DFT results

titanium triselenide (P21/m), +3.6% shear deformation between [010] and [100] | rVV10 | electronic DOS in a window of about ±0.2 eV centered on the Fermi energy: 0.195 states/eV per atom | strain energy: 1.784 meV per atom | σ_shear: 0.741 GPa
ZrTe (P-6m2), +2.4% biaxial strain in the (10-10) plane, other dimensions held | DFT-LDA | electronic DOS in a window of about ±0.2 eV centered on the Fermi energy: 0.149 states/eV per atom | strain energy: 21.52 meV per atom | average in-plane normal stress (+ tensile, − compressive): 5.880 GPa
ruthenia (P42/mnm) | r2SCAN+D3(BJ)-ATM | electronic DOS in a window of about ±0.2 eV centered on the Fermi energy: 0.505 states/eV per atom | ħω_p (directional average): 3.410 eV | ħω_p,ab: 3.467 eV | bare c-axis plasma frequency ω_p,c: 3.294 eV | product of resistivity and electron mean free path, averaged over directions: 14.16 10⁻¹⁶ Ω m² | bulk resistivity × MFP, basal plane: 13.78 10⁻¹⁶ Ω m²; vs experimental value: plasma energy 5.22 eV (Drude term of Drude-Lorentz fit, bulk), plasma energy 3.16 eV (in the basal plane, for light polarised along a, at 10 K and at room temperature, from optical reflectivity, on a single crystal)
PdRu3Zr2Si3 (Amm2) | r2SCAN meta-GGA | electronic DOS in a window of about ±0.2 eV centered on the Fermi energy: 0.633 states/eV per atom
Ti3PtZn2 (P-3m1) | SOGGA11 | electronic DOS in a window of about ±0.2 eV centered on the Fermi energy: 1.310 states/eV per atom
PdIn2Au2Sb (R3m) | BEEF-vdW | electronic DOS in a window of about ±0.2 eV centered on the Fermi energy: 0.426 states/eV per atom
Fe3W (Pm-3m) | DFT (PBEsol) | electronic DOS in a window of about ±0.2 eV centered on the Fermi energy: 1.058 states/eV per atom | average band velocity magnitude at E_F: 3.089 10⁵ m/s | spin polarization near E_F: -44.69 % | maximum atom-resolved spin moment: 0.663 μ_B
Ir7Os (Fm-3m) | PBEsol+SOC | electronic DOS in a window of about ±0.2 eV centered on the Fermi energy: 0.890 states/eV per atom
Sn4Ni3 (C2/m), +3.6% shear deformation between [010] and [100] | GAM | electronic DOS in a window of about ±0.2 eV centered on the Fermi energy: 0.432 states/eV per atom | strain energy: 2.979 meV per atom | σ_shear: 1.428 GPa
ordered Sn0.25Ge0.75 (P3m1) | HSEsol | electronic DOS in a window of about ±0.2 eV centered on the Fermi energy: 0.023 states/eV per atom
Sn2RuNiLa (I-4m2) | r2SCAN+rVV10 | electronic DOS in a window of about ±0.2 eV centered on the Fermi energy: 0.692 states/eV per atom
MgYScIn (F-43m) | rev-vdW-DF2 | electronic DOS in a window of about ±0.2 eV centered on the Fermi energy: 0.805 states/eV per atom | average band velocity magnitude at E_F: 2.588 10⁵ m/s
RuCoNiAl3 (P4mm), -2% biaxial strain in the (001) plane | MS-B86bl | electronic DOS in a window of about ±0.2 eV centered on the Fermi energy: 0.340 states/eV per atom | strain energy: 11.02 meV per atom | average in-plane normal stress (+ tensile, − compressive): -7.390 GPa
HfTe (P-6m2) | DFT (PBEsol) | electronic DOS in a window of about ±0.2 eV centered on the Fermi energy: 0.122 states/eV per atom | Hill shear modulus: 64.63 GPa | Young's modulus E in the Hill approximation: 162.8 GPa | C11: 154.4 GPa | C12: 68.91 GPa | C13: 96.25 GPa
ordered W1.5Mo0.5Rh (Fmm2) | HSE06 hybrid DFT | electronic DOS in a window of about ±0.2 eV centered on the Fermi energy: 0.680 states/eV per atom
In3Pd2Ni (P-3m1) | HSE12s | electronic DOS in a window of about ±0.2 eV centered on the Fermi energy: 0.247 states/eV per atom | Hill shear modulus: 36.21 GPa | Young's modulus E in the Hill approximation: 99.46 GPa | C11: 193.1 GPa | C12: 104.4 GPa | C13: 91.11 GPa
SnInCu2Pd2 (I4mm) | HISS | electronic DOS in a window of about ±0.2 eV centered on the Fermi energy: 0.274 states/eV per atom
Pt3Ru5 (P-6m2) | DFT (PBEsol) | electronic DOS in a window of about ±0.2 eV centered on the Fermi energy: 1.093 states/eV per atom | Hill shear modulus: 104.4 GPa | Young's modulus E in the Hill approximation: 282.1 GPa | C11: 552.1 GPa | C12: 208.3 GPa | C13: 203.9 GPa
Co2YSi2 (I4/mmm) | optB88-vdW | electronic DOS in a window of about ±0.2 eV centered on the Fermi energy: 0.593 states/eV per atom
InRh3 (Pm-3m) | SG4 | electronic DOS in a window of about ±0.2 eV centered on the Fermi energy: 1.156 states/eV per atom | average band velocity magnitude at E_F: 2.893 10⁵ m/s
AlGa3Ca (I4mm), lattice parameters set to BaGa3Al values | r2SCAN+rVV10+SOC | electronic DOS in a window of about ±0.2 eV centered on the Fermi energy: 0.255 states/eV per atom
ZrRhPdAu (Pmmm), -1.6% uniaxial strain along [010] | r2SCAN meta-GGA | electronic DOS in a window of about ±0.2 eV centered on the Fermi energy: 0.180 states/eV per atom | average band velocity magnitude at E_F: 3.852 10⁵ m/s | strain energy: 2.347 meV per atom | uniaxial stress (+ tensile, − compressive): -2.816 GPa
Pt2CuAl4 (P4/mmm) | MS2 | electronic DOS in a window of about ±0.2 eV centered on the Fermi energy: 0.290 states/eV per atom
Pt2ZnSi2 (C2/m) | r2SCAN+rVV10 | electronic DOS in a window of about ±0.2 eV centered on the Fermi energy: 0.258 states/eV per atom